DFT results

Compound, Space group, System, Method, Mean atomic volume [A^3/atom], expt.
CdHgSTe, P3m1, +1.6% biaxial strain in the (0001) plane, revPBE, 33, -
zinc-blende GaN, -, -, PBE+D3(BJ), 12, GaN (P63mc): volume 11.52 Å³/atom (diffraction)